Calculations on HfMo2N3 (P63/mmc, No. 194) (under biaxial strain of +1% in the (11-20) plane) with DFT-PBEsol yield a volume of 10.5 Å³ per atom. With mBJ, we obtain for ZnLaScO4 (I4mm, No. 107) a hole mass (harmonic mean over directions) of 0.817 m_e. Calculations on Ge3Si3N8 (Pm) (-1% uniaxial strain along [001]) with DFT-PBEsol yield a hole mass (harmonic mean over directions) of 1.281 m_e, an energy relative to the unstrained cell of 0.909 meV/atom and a uniaxial stress, positive in tension of -2.430 GPa. With DFT-PBE, we obtain for Sc2InAlGaN5 (Cm, No. 8) (under biaxial strain of +1.5% in the (001) plane) a calculated smallest direct gap of 1.934 eV. Calculations on Pd3Bi2AlI2 (I-4m2, No. 119) (at 1.5 GPa) with PBE+D3(BJ) yield a change in volume of -2.967 %. With vdW-DF-cx, we obtain for HfW2N3 (P-3m1, No. 164) (remark: doubtful: it includes the strain energy of another functional's geometry) a formation energy of -0.83 eV per atom. With DFT-HSE06, we obtain for Janus SnSSe (P3m1) (at 3 GPa) a calculated band gap of 1.04 eV. In experiments on SnSSe (alloy, P-3m1), the band gap is 1.59 eV (nanostructure, diffuse reflectance). Calculations on Cu (Fm-3m) with DFT-r2SCAN yield an elastic constant C44 of 89.40 GPa, a Poisson's ratio (Hill average) of 0.342, a longitudinal speed of sound in a polycrystal of 5.064 km/s, a transverse speed of sound in a polycrystal of 2.483 km/s and an elastic Debye temperature of 367.9 K. When it is measured, the C44 is 75.1 GPa (fcc, single crystal, 298 K), the Poisson's ratio is 0.35 (298 K), the longitudinal speed of sound is 4759 m/s, or 4.759 km/s (fcc, bulk waves), the transverse speed of sound is 2.33 km/s (polycrystal) and the Debye temperature is 330 K (single crystal, from elastic constants, from literature single-crystal elastic constants). Calculations on hexagonal close-packed Lu with r2SCAN+rVV10 yield a volume of 28.7 Å³ per atom. When it is measured, the volume is 29.50 Å³/atom (diffraction). With DFT-r2SCAN, we obtain for AlB2-type YB2 (under biaxial strain of +2% in the (0001) plane, other dimensions fixed) (remark: without LO-TO splitting) a highest zone-center phonon of 587 cm⁻¹. With EAM (force field), we obtain for FeAu2Ni (P4/mmm, No. 123) (remark: not the ground state) a shear modulus (Hill average) of 40.11 GPa, a Young's modulus (Hill average) of 110.3 GPa, an elastic constant C11 of 198.6 GPa, an elastic constant C12 of 134.0 GPa, an elastic constant C13 of 135.8 GPa and an elastic constant C33 of 149.4 GPa. Calculations on InAl3SbAs3 (R3m) with MACE-MPA-0 (machine-learned potential) yield a lowest optical phonon at the zone centre (negative if imaginary) of 23.53 cm⁻¹. With MACE-MPA-0 (machine-learned potential), we obtain for Li2AgP (Cmcm, No. 63) a volume of 16.9 Å³ per atom. Calculations on Pt2HgS3 (P-3m1, No. 164) with DFT-PBEsol yield a formation energy of -0.42 eV per atom. Calculations on Ca4CrRe2O12 (R-3m, No. 166) with PBE+U yield a lattice constant a of 5.458 Å and a lattice constant c of 26.55 Å. With DFT-PBEsol, we obtain for MgAuGa (P-62m) a calculated band gap of 0.00 eV. Calculations on pyrite PdSe2 (-2.4% strain along [110], no Poisson relaxation) with DFT-PBEsol yield a mean distance to the nearest neighbour of 2.490 Å, a shortest distance from Pd to its first shell of neighbours of 2.528 Å and a longest distance from Pd to its first shell of neighbours of 2.561 Å. With vdW-DF-C09, we obtain for FeCoO2 (P3m1, No. 156) (under uniaxial strain of -1.5% in the [0001] direction) a density of states within about 0.4 eV of the Fermi level of 1.041 states/eV per atom, a spin polarisation near the Fermi level of -63.99 % and a largest spin moment on one atom of 3.612 μB. With DFT-PBE, we obtain for W2MoO9 (Cmmm, No. 65) (under biaxial strain of +2% in the (001) plane, other dimensions fixed) (remark: doubtful) an energy relative to the unstrained cell of 15.49 meV/atom. Calculations on an isolated sheet of WSSe (uniaxial Δa/a0 = +4%, with a the shortest lattice vector) with HSE06@PBE yield an ionization energy of 5.57 eV. Calculations on tetragonal PbTiO3 (P4mm) with HSEsol yield a calculated band gap of 2.84 eV. Calculations on La2GaScO6 (P4/mmm) (on the lattice of La2GaAlO6) with DFT-PBE yield a calculated smallest direct gap of 2.972 eV. With r2SCAN+SOC, we obtain for NbTaAl6 (P4/mmm, No. 123) (at 16 GPa) a density of states within about 0.2 eV of the Fermi level of 0.121 states/eV per atom. Calculations on CuScO2 (P63/mmc, No. 194) (lattice fixed to that of CuGaO2) with DFT-r2SCAN yield an elastic constant C11 of 333.9 GPa, an elastic constant C12 of 161.3 GPa, an elastic constant C13 of 196.7 GPa, an elastic constant C33 of 623.0 GPa and an elastic constant C44 of -3.29 GPa. With PET-MAD-S 1.6 (machine-learned potential), we obtain for Sn3Si4Ge7 (R3m) (-1.6% biaxial strain in the (0001) plane) an energy relative to the unstrained cell of 5.605 meV/atom and a mean in-plane stress, positive in tension of -2.320 GPa. Calculations on TiCo2Bi (Fm-3m, No. 225) with PET-OMat-S (machine-learned potential) yield a lowest optical phonon at the zone centre (negative if imaginary) of 92.96 cm⁻¹. With r2SCAN+rVV10, we obtain for chlorargyrite (AgCl) a hole mass (harmonic mean over directions) of 0.686 m_e. Calculations on In2SiS (R3m) with SevenNet-0 (machine-learned potential) yield a volume of 28.5 Å³ per atom. Calculations on an isolated sheet of As2Se3 (uniaxial Δa/a0 = +1.2%, with a the shortest lattice vector) with DFT-PBEsol yield an ionization energy of 5.20 eV. With WC, we obtain for SrCuGaP2 (I-4m2) (remark: doubtful) a density of states within about 0.2 eV of the Fermi level of 0.064 states/eV per atom. Calculations on Mn3CuZn4 (Im-3m, No. 229) (under biaxial strain of -2% in the (111) plane) with DFT-PBE (remark: doubtful) yield a mean in-plane stress, positive in tension of -5.739 GPa. Calculations on WAs (I41md, No. 109) with DFT (LDA) (remark: without LO-TO splitting) yield a highest zone-center phonon of 284 cm⁻¹.